Task: estimate the DFT (PBEsol) result for ordered Ba2NCl0.5I0.5 in R-3m (remark: without LO-TO splitting).
Answer: highest Γ-point phonon frequency 397 cm⁻¹

Q: What does r2SCAN meta-GGA give for wurtz-stannite Cu2CdSiS4 (+0.75% uniaxial strain along [010]) (remark: without LO-TO splitting)?
A: The highest Γ-point phonon frequency is 517 cm⁻¹.

Task: estimate the DFT (PBEsol) result for BaYS2F in P4/mmm (remark: without LO-TO splitting).
Answer: highest Γ-point phonon frequency 454 cm⁻¹

Task: estimate the PET-OMAD-S (machine-learned potential) result for stannite Cu2CdSnSe4 in I-42m (remark: without LO-TO splitting).
Answer: highest Γ-point phonon frequency 222 cm⁻¹

Task: estimate the HSE06 hybrid DFT result for Au2CrO2 in P-3m1 (+1% biaxial strain in the (0001) plane) (remark: without LO-TO splitting).
Answer: highest Γ-point phonon frequency 597 cm⁻¹

Q: What does r2SCAN meta-GGA give for ZrO2 in P42/nmc (-1% uniaxial strain along [001]) (remark: without LO-TO splitting)?
A: The highest Γ-point phonon frequency is 659 cm⁻¹.
Measurements on unstrained ZrO2 (tetragonal, P42/nmc) find a highest zone-centre phonon of 648 cm⁻¹ (powder, Raman spectroscopy).

Task: estimate the DFT (PBEsol) result for ZrTiBSe in P-6m2 (remark: without LO-TO splitting).
Answer: highest Γ-point phonon frequency 562 cm⁻¹

Q: What does rVV10 give for MgTe in R-3m (-1% uniaxial strain along [11-20]) (remark: without LO-TO splitting)?
A: The highest Γ-point phonon frequency is 246 cm⁻¹.

Task: estimate the DFT (PBEsol) result for TiSi3C4 in R3m (remark: without LO-TO splitting).
Answer: highest Γ-point phonon frequency 853 cm⁻¹

Task: estimate the DFT (PBEsol) result for RbC in P-62m (on the lattice of CsC) (remark: without LO-TO splitting).
Answer: highest Γ-point phonon frequency 1818 cm⁻¹

Task: estimate the r2SCAN meta-GGA result for zinc-blende HgSe in F-43m (+2% biaxial strain in the (110) plane, other dimensions held) (remark: without LO-TO splitting).
Answer: highest Γ-point phonon frequency 105 cm⁻¹
As measured, unstrained HgSe (F-43m) has a highest zone-centre phonon of 133 cm⁻¹ (90 K, Raman scattering).

Q: What does r2SCAN meta-GGA give for GaAl2BP4 in R3m (+2.4% biaxial strain in the (0001) plane, other dimensions held) (remark: without LO-TO splitting)?
A: The highest Γ-point phonon frequency is 714 cm⁻¹.

Task: estimate the r2SCAN meta-GGA result for ordered Rb0.5K0.5SbS2 in C2 (remark: without LO-TO splitting).
Answer: highest Γ-point phonon frequency 338 cm⁻¹

Task: estimate the PET-OMAD-S (machine-learned potential) result for Pb6S5 in C2/m (+2% biaxial strain in the (001) plane, other dimensions held) (remark: without LO-TO splitting).
Answer: highest Γ-point phonon frequency 210 cm⁻¹

Task: estimate the r2SCAN meta-GGA result for Ga7AsSb6 in R3m (remark: without LO-TO splitting).
Answer: highest Γ-point phonon frequency 251 cm⁻¹

Task: estimate the HSE06+D3 result for Y2O2BrI in P4mm (+4.5% shear strain between [110] and [001]) (remark: without LO-TO splitting).
Answer: highest Γ-point phonon frequency 537 cm⁻¹

Q: What does HSE06 hybrid DFT give for YSbV2O8 in I-4m2 (remark: without LO-TO splitting)?
A: The highest Γ-point phonon frequency is 921 cm⁻¹.

Task: estimate the DFT (PBEsol) result for FeAlO4 in P2_1/c (remark: not the ground state; without LO-TO splitting).
Answer: highest Γ-point phonon frequency 770 cm⁻¹

Q: What does r2SCAN meta-GGA give for NaAgCdSiS2Se2 in P1 (remark: without LO-TO splitting)?
A: The highest Γ-point phonon frequency is 511 cm⁻¹.

Task: estimate the r2SCAN meta-GGA result for InOF in P2_1/c (on the lattice of ScOF) (remark: without LO-TO splitting).
Answer: highest Γ-point phonon frequency 754 cm⁻¹

Task: estimate the PET-OMat-S (machine-learned potential) result for GeSi6C in R3m (+2.4% uniaxial strain along [1-100]) (remark: without LO-TO splitting).
Answer: highest Γ-point phonon frequency 728 cm⁻¹

Task: estimate the r2SCAN meta-GGA result for MgHgBeS3 in Imm2 (remark: without LO-TO splitting).
Answer: highest Γ-point phonon frequency 530 cm⁻¹

Q: What does r2SCAN meta-GGA give for Pd2CoNi in C2/m (remark: without LO-TO splitting)?
A: The highest Γ-point phonon frequency is 254 cm⁻¹.

Q: What does DFT (PBEsol) give for Rb2TeO2F4 in I4/m (-2.4% uniaxial strain along [001], other dimensions held) (remark: without LO-TO splitting)?
A: The highest Γ-point phonon frequency is 809 cm⁻¹.

Q: What does DFT-LDA give for Ti3MgC in Pm-3m (remark: without LO-TO splitting)?
A: The highest Γ-point phonon frequency is 672 cm⁻¹.

Q: What does DFT (PBEsol) give for Hg4STe3 in Cm (on the lattice of Cd4STe3) (remark: without LO-TO splitting)?
A: The highest Γ-point phonon frequency is 250 cm⁻¹.

Q: What does r²SCAN+D3(BJ) give for SnCl3Br in Pmn2_1 (remark: without LO-TO splitting)?
A: The highest Γ-point phonon frequency is 387 cm⁻¹.

Q: What does r²SCAN+D3(BJ) give for ordered In0.25Ga0.75Te0.75Se0.25 in P3m1 (remark: without LO-TO splitting)?
A: The highest Γ-point phonon frequency is 289 cm⁻¹.

Task: estimate the r2SCAN meta-GGA result for ordered Au2SnSe1.5S0.5Te in P1 (on the lattice of Ag4Sn2Se3STe2) (remark: without LO-TO splitting).
Answer: highest Γ-point phonon frequency 352 cm⁻¹

Q: What does r²SCAN+rVV10 give for MoO2I2 in C2/c (remark: without LO-TO splitting)?
A: The highest Γ-point phonon frequency is 815 cm⁻¹.

Q: What does PET-MAD-S 1.6+D3(BJ) (machine-learned potential) give for CsRbAuBr in F-43m (remark: without LO-TO splitting)?
A: The highest Γ-point phonon frequency is 79 cm⁻¹.

Q: What does DFT (PBEsol) give for Rb2SeI4 in I4/mmm (on the lattice of K2SeI4) (remark: without LO-TO splitting)?
A: The highest Γ-point phonon frequency is 155 cm⁻¹.